Simulation summary

Calculations on CaTeO4 (Pbcn, #60) with r2SCAN yield a mass per unit volume of 4.63 g/cm^3, an energy above the convex hull of competing phases of -49 meV/atom and a cohesive energy per atom of 4.58 eV atom⁻¹.
With r2SCAN, we obtain for LaNb4O6 (P4/mmm) a mean atomic volume of 12.7 Å³/atom.
Calculations on the (111) surface of Zr3S (P42/n) with r2SCAN yield a surface formation energy of 1.54 J/m².
With r2SCAN+U, we obtain for a (112)-oriented surface of NiSO4 (Cmcm, #63) a surface formation energy of 0.65 J/m².
With r2SCAN+rVV10, we obtain for wurtzite GaP a shear modulus G of 57 GPa and a modulus of elasticity in tension of 141 GPa. Measurements on GaP (F-43m) find a shear modulus of 56.5 GPa and a Young's modulus of 140 GPa.
With r2SCAN, we obtain for Sc3Ni4Ge4 (Immm, #71) a magnetic moment of 0.00 μB/atom.
Calculations on Sn2Te3 (R-3m) with rev-vdW-DF2 yield a mass per unit volume of 6.50 g/cm^3, an energy above the convex hull of competing phases of 33 meV/atom and a density of states at the Fermi energy of 0.50 per eV per atom.
Calculations on a (221)-oriented surface of Ta6AlSb (Pm-3, #200) with r2SCAN yield a work function Φ of 3.93 eV.
Calculations on Ti2CuGa (P4/mmm, #123) with r2SCAN+DMFT at 600 K with a fixed double counting, paramagnetic yield an Eg (DMFT, paramagnetic) of 0.0 eV, a correlation-induced mass enhancement calculated with DMFT of 1.40, a coefficient of the T-linear electronic heat capacity per formula unit in DMFT of 16.0 mJ/(mol K²), a maximum instantaneous local moment along a single axis (DMFT) of 1.64 μB and a maximum persistent local moment μ_loc (one Cartesian component, paramagnetic DMFT) of 0.37 μB.
Calculations on YIn2Pb (P4/mmm, #123) with revTPSS yield a magnetic moment of 0.00 μB/atom.
With r2SCAN, we obtain for Cu3Mo2O9 (P-1, #2) a mass per unit volume of 4.65 g/cm^3, an energy above the convex hull of competing phases of 2 meV/atom and a cohesive energy per atom of 4.99 eV atom⁻¹.
With r2SCAN, we obtain for Hf3Co4Si4 (Immm, #71) (non-spin-polarized) a mass per unit volume of 9.78 g/cm^3, a cohesive energy per atom of 5.88 eV atom⁻¹ and a density of states at the Fermi energy of 0.696 per eV per atom.
Calculations on Mg3SbN (Pm-3m) with AFQMC on the volume (with the RPA's size correction) yield an AFQMC bulk modulus of 85.4 GPa, an equilibrium volume V0 from auxiliary-field QMC of 16.36 Å³/atom and a volume correction ΔV/V from AFQMC of -0.2 %.
With r2SCAN, we obtain for the (110) surface of TiPN3 (C2/c) a surface formation energy of 1.26 J/m².
Calculations on Ge2MoO6 (C2/c, #15) with r2SCAN+U yield a maximum atomic magnetic moment μ_max of 1.07 μB, a magnetization of 0.20 T and an energy of the lowest non-ferromagnetic order relative to the ferromagnetic state of 1 meV per magnetic atom.
Calculations on a (010)-oriented surface of Y3Cu (Pnma, #62) with r2SCAN yield a work function Φ of 2.88 eV.
Calculations on NaSbSe2 (R-3m, #166) with diffusion Monte Carlo on cohesion (with LDA's fixed nodes) yield a DMC atomization energy per atom of 2.90 eV atom⁻¹.
With r2SCAN, we obtain for TbRh2Ge2 (I4/mmm, #139) a bulk modulus of 146 GPa.
Calculations on CuPdS2 (P42/mmc, #131) with r2SCAN yield a shear modulus G of 17 GPa and a modulus of elasticity in tension of 48 GPa.
Calculations on FeO (P-1) with r2SCAN+U yield a shear modulus G of 60 GPa and a modulus of elasticity in tension of 162 GPa. In experiments on FeO (wüstite, Fm-3m), the shear modulus is 47 GPa (298 K, polycrystalline average).
Calculations on NbV2O6 (Amm2, #38) with r2SCAN+U yield a mean atomic volume of 10.7 Å³/atom.
Calculations on α-Mn3O4 with spin-polarised G0W0@HSE06 (with PBEsol+U's spin-orbit coupling added) yield a conduction-band-edge exchange splitting ΔEex (G₀W₀/HSE06 + SOC) of 0.00 eV, a G0W0(HSE06) quasiparticle gap including SOC of 3.36 eV and an onset of unoccupied d states measured from EC (G0W0+SOC, HSE06 starting point) of 0.00 eV.
With HSE06, we obtain for CaLaCoNbO6 (Pc) a mean atomic volume of 12.3 Å³/atom.
With r2SCAN, we obtain for a (110)-oriented surface of Zr2Zn (I4/mmm, #139) a work function Φ of 4.12 eV.
Calculations on Mg2ZnP2 (P3m1) with AFQMC on cohesion (with the RPA's size correction) yield an AFQMC atomization energy per atom of 2.95 eV atom⁻¹ and a correlation fraction of the cohesive energy (E_coh^corr/E_coh) of 47 %.
Calculations on Bi3InSe6 (R3m, #160) with HSE06 yield a calculated bandgap of 0.82 eV. Experiment gives Bi1.5In0.5Se3 (alloy, R-3m) a band gap of 0.6 eV (film, optical).
With r2SCAN+rVV10, we obtain for zinc-blende MnTe a magnetic moment of 0.00 μB/atom.
With HSE06, we obtain for Al2Se3 (Cc, #9) a calculated smallest direct gap of 3.05 eV. In the lab, it shows a band gap of 3.1 eV (α, monoclinic).
With r2SCAN, we obtain for a (11-20)-oriented surface of Zr3Tc2Zn (P-3m1, #164) a work function Φ of 4.12 eV.
Calculations on YHfF7 (P21, #4) with G0W0 with spin-orbit coupling yield a calculated bandgap of 11.61 eV.
Calculations on NbAuAl2 (P4/mmm, #123) with r2SCAN yield an E_form of -0.32 eV atom⁻¹.
Calculations on a (001)-oriented surface of TlSeS (C2, #5) with r2SCAN+rVV10 yield a surface formation energy of 0.28 J/m².